Calculated properties

## PtCo5 intermetallic (space group P-62m)
HSE results
net magnetization: 1.7 μB per atom

## vanadium manganese carbide (V2Mn2C3) (space group C2/m)
GGA-PBEsol results
net magnetization: 0.2 μB per atom

## Mn2Fe3Rh2Ni3 intermetallic (space group P4/mmm)
GGA-PBEsol results
net magnetization: 1.2 μB per atom

## CrB-type MnB, +2% biaxial strain in the (001) plane
r²SCAN results
net magnetization: 1.1 μB per atom
measured: unstrained MnB (Cmcm): saturation moment per atom 0.77 μB (10 K, vibrating-sample magnetometry)

## calcium chromium oxide (Ca2CrO4) (space group I4/mmm), +3% shear strain between [110] and [001]
DFT-LDA results
net magnetization: 0.3 μB per atom

## cesium rhodium fluoride (Cs2RhF5) (space group P4/mmm)
SCAN+rVV10 results
net magnetization: 0.0 μB per atom

## rhenium iron silicide (ReFe2Si3) (space group Cmmm), on the lattice of MnFe2Si3
GGA-PBEsol results
net magnetization: 0.4 μB per atom

## Fe7Cr6 (space group R-3m), +1% biaxial strain in the (0001) plane
GGA-PBEsol results
remark: doubtful
net magnetization: 0.3 μB per atom

## barium ytterbium iron oxide (BaYbFe4O7) (space group I-4)
r²SCAN results
remark: 4f moments left out
net magnetization: 1.4 μB per atom

## manganese molybdenum iron arsenide (MnMoFe2As4) (space group Pm)
r²SCAN results
net magnetization: 1.0 μB per atom

## Fe3Ga intermetallic (space group Pm-3n)
DFT-LDA results
net magnetization: 1.6 μB per atom

## TaCo5 intermetallic (space group C2/m)
r²SCAN results
net magnetization: 1.1 μB per atom

## cobalt iron silicide (Co2FeSi) (space group Fm-3m)
WC results
net magnetization: 1.3 μB per atom
measured: saturation moment per atom 1.5 μB (L2_1, 5 K, bulk, prepared at 1000 C)

## strontium nickel oxide (SrNi2O6) (space group P-31m)
rSCAN results
net magnetization: 0.2 μB per atom

## chromium iron selenide (CrFe3Se4) (space group P-43m)
r²SCAN results
net magnetization: 1.5 μB per atom

## Co2Pt3Ni3 (space group Pm)
r²SCAN+rVV10 results
net magnetization: 0.9 μB per atom